Computed values

Crystal	Symmetry	System	Theory	Remark	Result	experiment
ordered Ba1.5Sr0.5ZrO4	#38	+1.5% axial strain in the [001] direction	r²SCAN	doubtful	conduction-band effective mass 0.55 m_0	-
ordered Cd0.75Zn0.25S	#6	-	Stillinger-Weber (force field)	-	volume per atom 23.5 Å³ per atom	-
Gd2Mo2O7	#227	+0.5% axial strain in the [001] direction	GGA-PBEsol	-	D_calc 7.523 g/cm^3; mean distance to the closest neighbouring atom 2.077 Å; shortest Mo–neighbor distance in the first coordination shell 2.020 Å; longest Mo bond length in the first coordination shell 2.020 Å; average lateral strain -0.145 %	-
CuZr	#166	-	GGA-PBEsol	-	average DOS within approximately ±0.2 eV of the Fermi level 1.042 states/eV per atom; mean Fermi velocity ⟨v_F⟩ 3.989 10⁵ m/s; total energy with respect to the Cm structure 325.5 meV per atom	-
Ga2NP	#156	-	MACE-MPA-0 (machine-learned potential)	-	volume per atom 16.1 Å³ per atom	-
CuPt-ordered InP0.5As0.5	-	ε = +1% along [0001], all other strain components zero	GFN1-xTB (tight binding)	-	lowest ω_opt(Γ) (< 0 if imaginary) 31.54 cm-1	-
ordered InAs0.5Sb0.5	#115	-	PET-MAD-S 1.6 (machine-learned potential)	-	formation energy from the elements 0.00 eV per atom	-
ordered AlP0.5As0.5	#156	ε = -3% along [0001], all other strain components zero	GGA-PBEsol	-	mean distance to the closest neighbouring atom 2.367 Å; shortest Al–neighbor distance in the first coordination shell 2.340 Å; longest Al bond length in the first coordination shell 2.422 Å	-
GaB3N2As2	#44	-	r2SCAN+D3(BJ)	-	volume per atom 15.5 Å³ per atom	-
SiGe	Pmma	-	r²SCAN	without LO-TO splitting	top zone-centre optical mode 487 cm-1	Si0.5Ge0.5 (diamond-type random alloy, Fd-3m): highest zone-centre phonon = 490 cm⁻¹ (film, 300 K, Raman scattering)
CaPbTe2	P4/mmm	+0.8% biaxial strain in the (001) plane	TPSS	-	conduction-band effective mass 0.14 m_0	-
half-Heusler TiNiGe	-	-	SevenNet-0+D3(BJ) (machine-learned potential)	-	longitudinal wave speed c_L in a polycrystal 5.552 km s⁻¹; speed of sound (shear waves, polycrystal) 2.260 km s⁻¹; Debye characteristic temperature from elastic data 310.6 K	-
PdNi6	#71	-	MEAM (force field)	-	arithmetic mean of the Voigt and Reuss shear moduli 80.75 GPa; Hill-averaged Young's modulus 211.8 GPa; Poisson's ratio from the Hill-averaged bulk and shear moduli 0.312; longitudinal wave speed c_L in a polycrystal 5.604 km s⁻¹; speed of sound (shear waves, polycrystal) 2.932 km s⁻¹; Debye characteristic temperature from elastic data 431.6 K	-
Au5HI4	I4/mmm	-	DFT-LDA	doubtful: it includes the strain energy of another functional's geometry	formation energy from the elements -0.07 eV per atom	-
ordered In0.5Ga0.5Se0.5Te0.5	#187	(0001) plane strained biaxially by +1%	PBE+D3(BJ)	doubtful: differences from other cells or methods may come from unequal k-meshes, smearings or other settings	lowest ω_opt(Γ) (< 0 if imaginary) 18.26 cm-1	-
ordered CdSe0.25Te0.75	#115	-	Stillinger-Weber (force field)	-	bulk modulus B_0 45 GPa	-